With DFT-LDA, we obtain for indium gallium aluminum phosphide (In₂GaAl₂P₅) (space group I4̄m2, tetragonal) a cell volume per atom of 22 Å^3/atom.
With GGA-PBEsol, we obtain for Ga₃GeCN₃ (space group Pm, monoclinic) (at 1.5 gigapascals) a cell volume per atom of 11 Å^3/atom.
Calculations on titanium platinum germanide (TiPtGe) (space group P6̄m2, hexagonal) with SevenNet-0 (machine-learned potential) yield a cell volume per atom of 15 Å^3/atom.
Calculations on Ga₃NPAs (space group P3m1, trigonal) (at 5 gigapascals) with PET-OMat-S (machine-learned potential) yield a cell volume per atom of 18 Å^3/atom.
Calculations on AlTe (space group R-3m) with HSE06+D3(BJ) yield a cell volume per atom of 29 Å^3/atom.
Calculations on sodium magnesium tin selenide (Na₂MgSnSe₄) (space group I4̄, tetragonal) with DFT-LDA (remark: doubtful: it relaxed to a cell whose proportions differ from the given one's by over 8%) yield a cell volume per atom of 27 Å^3/atom.
With r2SCAN+SOC, we obtain for BaSr3ZnCd (space group Amm2) a cell volume per atom of 41 Å^3/atom.
With HSE, we obtain for indium tungsten oxide (In₆WO₁₂) (space group R3̄, rhombohedral) a cell volume per atom of 12 Å^3/atom. Experiment gives it a volume of 12.19 Å³/atom (diffraction).
With GGA-PBEsol, we obtain for Sn₅SiC₂ (space group R3m, rhombohedral) a cell volume per atom of 22 Å^3/atom.
With HSE, we obtain for scandium monogermanide (space group Cmcm, orthorhombic) (+1.6% (001) biaxial strain) a cell volume per atom of 19 Å^3/atom.
With HSE, we obtain for Ag2CuAl6 (space group P-3m1) a cell volume per atom of 18 Å^3/atom.
With SevenNet-0 (machine-learned potential), we obtain for KLiB₂O₄ (space group I4̄, tetragonal) a cell volume per atom of 9 Å^3/atom.
With HSE, we obtain for LaBiAl2O6 (space group Imm2) a cell volume per atom of 11 Å^3/atom.
Calculations on the Ti-Rh-Li compound TiRh₂Li (space group P4/mmm, tetragonal) with DFT-LDA yield a cell volume per atom of 13 Å^3/atom.
With r²SCAN, we obtain for the W-Ni-Sn compound WNi₆Sn (space group P4/mmm, tetragonal) a cell volume per atom of 12 Å^3/atom.
With PBE0+SOC, we obtain for Sc2Se3 (space group Pnma) a cell volume per atom of 21 Å^3/atom.